First-principles data

Calculations on KMnZnAs2 (space group I-4m2) with the study of a magnetic slab (r²SCAN) yield an increase in the most magnetic element's local moment at the surface of -0.01 μ_B. Calculations on CuTaO3 (space group C2/m) with r2SCAN yield a ΔH_f of -2.28 eV per atom. With r²SCAN+rVV10, we obtain for B4AsP3 (space group P-43m) a calculated VBM–CBM gap of 1.34 eV. With r2SCAN, we obtain for Ag3CdAl2 (space group P-6m2) a ΔH_f of -0.04 eV per atom. Calculations on Fe2CoSn (space group Cmcm) with r2SCAN yield a ΔH_f of 0.06 eV per atom. With r2SCAN, we obtain for tellurite (TeO2) a net magnetic moment μ of 0.00 μB per atom. Calculations on a hydrogen interstitial in tetragonal WSi2 (space group I4/mmm) with r2SCAN yield an interstitial hydrogen binding energy of -1.75 eV, a change in cell volume induced by one extra hydrogen atom of 3.4 Å³ and a total magnetic moment of the cell with one extra H atom relative to the pristine cell of 0.00 μ_B. Calculations on Na3YI2Br4 (space group P21/c) with r2SCAN yield a ΔH_f of -1.80 eV per atom. Calculations on Nd(IO3)3 (space group P21/c) with r2SCAN yield a ΔH_f of -1.05 eV per atom. Experiment gives Nd(IO3)3 (phase not stated) a formation enthalpy of -332 kcal/mol (298 K). Calculations on La6GaTe5 (space group P-3m1) with HSE06 yield a calculated VBM–CBM gap of 0.00 eV. With r2SCAN, we obtain for K2SnCl4 (space group Cc) a calculated VBM–CBM gap of 4.35 eV. Calculations on TiVO4 (space group Pmma) with HSE06 yield a calculated VBM–CBM gap of 0.60 eV. Calculations on Pt2TiS6 (space group P-3m1) with HSE06 yield a calculated VBM–CBM gap of 0.75 eV. With r²SCAN+rVV10, we obtain for CuNiZrTe2 (0001) (space group P3m1) a specific surface energy of 0.21 J/m². Calculations on normal spinel ZnV2O4 with r2SCAN yield a ΔH_f of -2.40 eV per atom. Calculations on 2H-NbSe2 (0001) (space group P63/mmc) with optB88-vdW yield a work function φ of 5.83 eV. When NbSe2 (P63/mmc) is measured, the work function is 5.9 eV. With r²SCAN+rVV10, we obtain for α-AgVO3 a compression modulus of 65 GPa. With a fit to the RPA's screening (on r²SCAN's bands), we obtain for layered monoclinic GeSe2 an inverse screening radius of 1.14 Å⁻¹. With r2SCAN, we obtain for LaAgSe (space group Pnma) a shear modulus μ of 19 GPa and an elastic modulus of 50 GPa. Calculations on NbMoSi4 (space group P4/mmm) with r²SCAN+rVV10 yield a mass density of 5.99 g/cm³, an energy above the lowest-energy combination of other phases of 62 meV per atom, an E_coh per atom of 5.81 eV per atom and a DOS at E_F of 0.21 per eV per atom. Calculations on YCu2As2 (space group P-3m1) (no spin) with r²SCAN+rVV10 yield a mass density of 6.62 g/cm³, an E_coh per atom of 4.47 eV per atom and a DOS at E_F of 0.437 per eV per atom. With r2SCAN, we obtain for Be2SnSiAs4 (space group Pc) a ΔH_f of -0.25 eV per atom. Calculations on ordered CuGaSe0.5S1.5 (space group C2) with the study of doping limits (r²SCAN, against HSE06's band edges) yield a CBM energy minus n-type Fermi-level pinning energy of 0.63 eV and a VBM-referenced Fermi energy at the hole-doping limit of -0.27 eV. With r²SCAN+rVV10, we obtain for W2As3TeSe3 (10-12) (space group P312) (remark: may be polar) a specific surface energy of 0.69 J/m².